Computed values

[r²SCAN] strontium orthostannate in Cmce: ρ = 5.71 g/cm3, energy relative to the most stable decomposition products = -10 meV per atom, cohesive energy per atom = 5.24 eV atom⁻¹
[Boltzmann equation in PET-MAD, on a structure that the potential relaxed and DFT didn't] Cs2PdSb2 in Cmcm, temperature: 300: relative coherence contribution to the lattice thermal conductivity at 300 K (BTE, machine-learned potential) = 17 %, relative weight of the four-phonon channel in the scattering of phonons that carry heat, from MLIP-based Boltzmann transport at 300 K = 21 %, MLIP-BTE mean free path Λ50 at 50% thermal conductivity accumulation at 300 K = 8.8 nm
[HSE06] Ga3PTe3 in Pc: calculated direct band gap = 0.66 eV
[isotropic Eliashberg theory in PBEsol] Hf4RuPd in P4/mmm: isotropic Eliashberg Tc = 0.4 K
[r²SCAN] LuYCo4 in F-43m: highest magnetic moment on any atom = 1.47 μB, saturation magnetic polarisation Js = 0.53 T, modulus of the electron spin polarization P(EF) = 70 %, energy advantage of parallel spin alignment over the best alternative arrangement = 50 meV per magnetic atom
[r²SCAN, for the best-conducting or the mean polarisation] Zr4CN3 in R-3m (remark: above a zero of ε1 at 2.61 eV that is too damped to count): lowest plasmon resonance energy (max-conductivity or avg. polarization) = 15.23 eV
[r²SCAN with the coupling to phonons] LaRhIn in P-62m: Sommerfeld constant γ from r2SCAN = 9.81 mJ/(mol K²)
[r²SCAN] LiRuSn4 in I4/mcm: hyperbolic bandwidth = 0.00 eV, CIE 1976 a,b chroma = 1, lightness index L* = 78, CIELAB a* = 0.00, CIELAB yellow-blue coordinate b* = -1, minimum principal-axis plasma energy ħω_p,min = 2.94 eV
[linear response in PBEsol] TiTc3 in Fm-3m: λe-ph = 1.00
[r²SCAN] K3RhGe in P4/nmm: ρ = 2.22 g/cm3, energy relative to the most stable decomposition products = 16 meV per atom, cohesive energy per atom = 2.65 eV atom⁻¹, Fermi-level density of states = 0.42 per eV per atom
[r²SCAN] yttrium sesquichloride in C2/m: electronic dielectric constant = 6.64
[r²SCAN] SrPb3 in Pm-3m: cell volume per atom = 31.3 A^3/atom [experiment: SrPb3 (P4/mmm): volume 30.84 Å³/atom (diffraction)]
[r²SCAN+rVV10] thorium dicarbide in P3_121: formation energy = -0.39 eV atom⁻¹ [experiment: ThC2 (monoclinic, C2/c): formation enthalpy -117.2 kJ/mol (298 K)]
[r²SCAN with independent particles and HSE06's gap, where absorption reaches 1 per μm] Na2SnI4 in C2/m, gap: HSE06, wavelength: 589, thickness: 500 (remark: by direct transitions alone, 0.04 eV above the indirect gap): photon energy at which the absorption coefficient reaches 1 μm⁻¹ = 2.33 eV
[r²SCAN] Ba2La2Sb3 in I2_13: magnetization M = 0.14 μB per atom
[r²SCAN] Li2BaPd2 in P4/mmm: electrical resistivity of a square nanowire 8 nm wide at 300 K (r2SCAN) = 20.6 μΩ·cm